compound	symmetry	system	theory	remark	result	lab value
WSTe	R3m, #160	atomically thin sheet, number of layers: 1	WC	-	calculated Eg (direct) 1.667 eV	-
Ti5V3O16	P1, #1	-	MACE-MPA-0 (machine-learned potential)	-	transverse sound velocity vt of the polycrystalline aggregate 4.124 km s⁻¹; θD from the mean sound velocity 618.4 K	-
Cd2MgZn3S6	Pm, #6	-	PET-OMAD-S (machine-learned potential)	-	formation energy from the elements -0.84 eV atom⁻¹	-
D0a MoNi3	-	(001) slab, 8.8 Å slab	EAM (force field)	-	γ_surf 2.21 J m-2	-
SrCaAg	I4mm, #107	(100) slab, 5.7 Å slab	PBEsol	-	electronic density of states near the Fermi level (within about 0.2 eV) 0.849 states/eV per atom	-
La5ZnPb3	P6_3/mcm, #193	-	r2SCAN+SOC	-	calculated Eg 0.00 eV	-
Hf2SSe3	P2_1/m, #11	atomically thin sheet, 2 layers thick	HSE06+D3(BJ)	-	calculated Eg 1.38 eV	bulk Hf2SSe3 (alloy, P-3m1): band gap = 1.35 eV (300 K, optical absorption edge)
Hf2ZrTiO8	P-42m, #111	substitutional Nb impurity at the Ti site (Nb_Ti), 1-in-4 replacement	HISS	-	calculated largest energy gap near the Fermi level 3.163 eV; calculated ε(lowest unoccupied) − ε(highest occupied) 2.769 eV; total spin magnetic moment of the cell 1 μB; largest on-site spin moment 0.568 μB	-
Sc12GaAl3	P4/mmm	neutral Sc vacancy (site 3 of 5), 32-atom cell	PBEsol	-	electronic density of states near the Fermi level (within about 0.4 eV) 1.260 states/eV per atom	-
Pt7AlGe2	I4/mmm, #139	(100) slab, 7.9 Å slab	r2SCAN	-	γ_surf 1.59 J m-2	-
PtPdSi	P4/nmm, #129	substitutional In impurity at the Si site (In_Si), 1-in-8 replacement	MS-B86bl	-	substitution energy E_sub 0.61 eV	-
Ir4Al3Sn3	P2/m, #10	-	LDA	-	electronic density of states near the Fermi level (within about 0.4 eV) 0.317 states/eV per atom	-
AlPS2Se2	P222, #16	neutral S vacancy (V_S), simulation box of 24 atoms	r2SCAN+D3(BJ)	-	calculated largest energy gap near the Fermi level 1.896 eV; calculated ε(lowest unoccupied) − ε(highest occupied) 1.896 eV	-
Ag2ZnIn2S5	Cm, #8	-	PBEsol	without LO-TO splitting	highest Γ-point phonon frequency 343 cm-1	-
Fe2Rh8Zn2SnPb3	I4/mmm, #139	-	r2SCAN	-	mean atomic volume 15.5 Å³/atom	-
Y4GeSnSe2	I-4m2, #119	-	mBEEF	-	electronic density of states near the Fermi level (within about 0.4 eV) 0.175 states/eV per atom	-